Simulation summary

Crystal  Symmetry  Case  Functional  Bulk modulus [GPa]  experimental value
HfTi3Si8  Imm2  -  MACE-MPA-0 (machine-learned potential)  151  -
cubic AlP  -  -  WC  87  bulk modulus 95 GPa
ordered Sc<sub>0.5</sub>Ga<sub>0.5</sub>N  P4/mmm, no. 123  -  GGA-PBEsol  210  -
NbRu<sub>3</sub>Ta<sub>2</sub>  P4/mmm, no. 123  -  MACE-MPA-0 (machine-learned potential)  205  -
CaO<sub>6</sub>Sn<sub>2</sub>Sr  P4/mmm, no. 123  -  rigid-ion Morse (force field)  157  -
AsGa<sub>4</sub>P<sub>2</sub>Sb  P-42m, no. 111  lattice fixed to that of In<sub>4</sub>P<sub>2</sub>AsSb  MACE-MPA-0+D3(BJ) (machine-learned potential)  20  -
InTe  R3m, no. 160  lattice fixed to that of InSe  PBE+D3(BJ)  61  InTe (I4/mcm): bulk modulus 28.7 GPa (high-pressure diffraction)
Al<sub>3</sub>Ir  Pm-3m, no. 221  -  r²SCAN+rVV10  174  -
B2 AgY  -  -  r²SCAN  72  bulk modulus 70.1 GPa (single crystal, from measured single-crystal elastic constants)
vacancy-ordered double perovskite Cl<sub>6</sub>Cs<sub>2</sub>Sn  -  -  GGA-PBEsol  11  -
ordered In<sub>0.5</sub>Ga<sub>0.5</sub>N  P3m1, no. 156  -  GGA-PBE  139  -
Co<sub>2</sub>Ni<sub>2</sub>PdPt<sub>3</sub>  P4mm, no. 99  -  EAM (force field)  209  -
WC-type NNb  -  -  r²SCAN  332  NNb (hexagonal epsilon-NNb, P63/mmc): bulk modulus 360 GPa (powder, synchrotron XRD in diamond-anvil cell)
CdSn3Te4  Pm-3m  -  GGA-PBE  42  -
ordered Ga<sub>0.625</sub>Al<sub>0.375</sub>S  P3m1, no. 156  -  PET-MAD-S 1.6+D3(BJ) (machine-learned potential)  38  -
Ag<sub>2</sub>PdSn  P4/nmm, no. 129  -  PET-OMat-S (machine-learned potential)  86  -
GaLa<sub>3</sub>N<sub>4</sub>  Pm-3m, no. 221  -  GGA-PBEsol  130  -
HfTiF8  P2  -  PET-MAD-S 1.6+D3(BJ) (machine-learned potential)  15  -
CoHfSi  F-43m, no. 216  -  GGA-PBEsol  166  -
Ga<sub>4</sub>MgO<sub>8</sub>Zn  F-43m, no. 216  lattice fixed to that of MgZnAl<sub>4</sub>O<sub>8</sub>  GGA-PBE  256  -
Ba  Im-3m  -  PET-OMAD-S (machine-learned potential)  7  bulk modulus 10.3 GPa (bcc)
HgZnSSe  P3m1  -  GGA-PBEsol  62  -
Ga<sub>2</sub>InSb<sub>3</sub>  Cm, no. 8  44% unlike-species pairs, Cm ordering  SevenNet-0 (machine-learned potential)  38  -
gamma-TiAl  P4/mmm  on the lattice of TiGa  WC  139  unstrained TiAl (γ, P4/mmm): bulk modulus 110 GPa (298 K)